Simulation summary

MgCd$_{3}$STe$_{3}$ (R3m) by B3LYP -> calculated smallest direct gap 1.659 eV
TlSbF$_{4}$ (C2), -1% biaxial strain parallel to (001) by hybrid DFT (HSE06) -> calculated smallest direct gap 5.484 eV
Rb2NaInF6 (I4/m), +3.6% biaxial strain in the (110) plane, other dimensions held by DFT (LDA) -> calculated smallest direct gap 5.043 eV
Li$_{3}$ClI$_{2}$ (Imm2), +0.75% biaxial strain parallel to (001) by hybrid DFT (HSE06) -> calculated smallest direct gap 5.282 eV
K$_{2}$GaF$_{5}$ (P4/mmm), in the K$_{2}$AlF$_{5}$ lattice by hybrid DFT (HSE06) -> calculated smallest direct gap 8.250 eV
CsMgAgS$_{2}$ (Cmme) by hybrid DFT (HSE06) -> calculated smallest direct gap 3.376 eV
Rb$_{2}$LiScF$_{6}$ (Fm-3m), in the Rb$_{2}$LiGaF$_{6}$ lattice by HSE12 -> calculated smallest direct gap 10.18 eV
Cs$_{3}$RbNa$_{2}$As$_{2}$ (P3m1) by hybrid DFT (HSE06) -> calculated smallest direct gap 0.759 eV
SrAl$_{2}$Te$_{4}$ (P4/nbm), -3% biaxial (110) strain at constant perpendicular cell length by DFT (LDA) -> calculated smallest direct gap 0.970 eV
Ga4PAs3 (P-4m2) by revM06 -> calculated smallest direct gap 3.037 eV [lab value: Ga4PAs3 (alloy, F-43m): band gap = 1.72 eV (film, photoluminescence)]
SrCuH$_{3}$ (Cmc2$_{1}$), external pressure of 10 GPa by hybrid DFT (HSE06) -> calculated smallest direct gap 2.398 eV
Mg$_{2}$ZnS$_{3}$ (Cc) by hybrid DFT (HSE06) -> calculated smallest direct gap 4.102 eV
MgCd2SeSTe (Cm), +3% biaxial strain in the (001) plane by RS-DDH -> calculated smallest direct gap 2.153 eV
Ba$_{2}$HfOS$_{3}$ (Immm) by hybrid DFT (HSE06) -> calculated smallest direct gap 2.619 eV
YSc$_{2}$InN$_{4}$ (P4/mmm), +1% biaxial strain parallel to (001) by hybrid DFT (HSE06) -> calculated smallest direct gap 1.271 eV
AgCuCdSiSe$_{4}$ (I-4), +1.2% uniaxial strain parallel to [110] by DD-r2SCANH -> calculated smallest direct gap 1.406 eV
CdHg$_{3}$S$_{4}$ (P-43m), in the MgHg$_{3}$S$_{4}$ lattice by hybrid DFT (HSE06) -> calculated smallest direct gap 0.835 eV
YSeF (P63mc), on the lattice of BiSeF by hybrid DFT (HSE06) -> calculated smallest direct gap 3.900 eV
LiBGeO$_{4}$ (I-4) by QSGW -> calculated smallest direct gap 9.495 eV
CaSe$_{2}$ (C2/c) by DFT-PBEsol -> calculated smallest direct gap 0.221 eV
AlBN$_{2}$ (P-4m2), external pressure of 2.5 GPa by B1WC -> calculated smallest direct gap 4.297 eV
InAlTe$_{3}$ (P2$_{1}$/m), +3.6% shear deformation between [010] and [001] by HSE06+D3 -> calculated smallest direct gap 1.291 eV, energy relative to the unstrained cell 0.695 meV/atom, shear stress 0.179 GPa
alpha-GeTe (R3m), external pressure of 2 GPa by hybrid DFT (HSE06) -> calculated smallest direct gap 0.836 eV
MgZnSe2 (R3m), -3.6% biaxial strain in the (0001) plane, other dimensions held by evGW0@r2SCAN -> calculated smallest direct gap 3.607 eV